Computed values

compound	symmetry	system	measured	method	remark	result
(111) cubic Cu surface	Fm-3m, No. 225	12.6 Å film	-	DFT (PBE)	-	density of states within about 0.2 eV of the Fermi level 0.319 states/eV per atom
tetragonal ordered Sc0.5Al0.5N	P4/mmm, No. 123	-	-	DFT (r2SCAN)	-	theoretical band gap 1.14 eV
ordered Zr0.5Ti0.5Si	-	thin (100)-oriented layer, about 8 Å thick (on the ordered crystal's own axes)	-	WC	-	work function 3.76 eV
triclinic MnO2Zn	P1, No. 1	neutral V_Zn (site 1 of 2), 32-atom cell, from the pure elements	-	revPBE	doubtful: it includes the strain energy of another functional's geometry	formation energy 2.52 eV
Zn2CdHgSe4	P-42m	-	-	DFT-LDA	-	energy of mixing from Zn3CdSe4 and CdHg3Se4 in the P-43m structure 6.557 meV/atom
(10-10) 2H-SeZn surface	-	10.5 Å film	bulk SeZn (wurtzite, P63mc): band gap 2.8 eV (300 K, direct)	HSE06@PBE	-	theoretical band gap 2.69 eV
(110) L10 NiPd surface	-	5.6 Å film	-	DFT (PBEsol)	-	mean distance to the nearest neighbour 2.535 Å; distance between the film's outermost nuclei 3.822 Å; shortest distance between two atoms 2.486 Å
rock-salt NaCl	Fm-3m	(110) surface, 9.9 Å film	NaCl (Fm-3m): electron affinity 0.5 eV (single crystal, from Ag vacuum threshold minus Ag contact barrier, internal photoemission threshold)	DFT (PBE)	-	electron affinity 1.88 eV
(001) tetragonal ordered In0.75Ga0.25Bi surface	I-42m, No. 121	14.7 Å film	-	r2SCAN+D3(BJ)	-	theoretical band gap 0.00 eV
trigonal GeSb4Te7	-	Zn_Sb (site 2 of 2), 1 in 12	GeSb4Te7 (amorphous): optical gap 0.5 eV (film, optical transmission)	rev-vdW-DF2	-	theoretical widest gap near the Fermi level 0.344 eV; theoretical gap between filled and empty levels 0.000 eV
monoclinic ordered Sn0.0625Ge0.0625Si0.875	Cm, No. 8	neutral V_Si (site 10 of 10), 32-atom cell, from the pure elements	-	DFT (PBEsol)	-	formation energy 1.84 eV
trigonal ordered Si0.5Sn0.5	P3m1, No. 156	Bi_Sn (next to 4 Sn), 1 in 12	-	DFT (PBE)	-	density of states within about 0.4 eV of the Fermi level 0.236 states/eV per atom
(110) cubic Au surface	Fm-3m, No. 225	7.2 Å film	-	DFT (PBEsol)	-	mean distance to the nearest neighbour 2.806 Å; distance between the film's outermost nuclei 5.607 Å; shortest distance between two atoms 2.803 Å
(110) tetragonal GaO4Ta surface	I41/amd, No. 141	9.1 Å film	-	HSE06@PBE	-	theoretical smallest direct gap 5.125 eV
orthorhombic O5Ta2	Pmmn, No. 59	-	O5Ta2 (Amm2): band gap 4.0 eV (powder, diffuse reflectance)	PBE0@PBE	-	theoretical band gap 4.78 eV
CuBiSCl2	Cmcm	-	-	DFT (PBE)	-	formation energy -0.60 eV per atom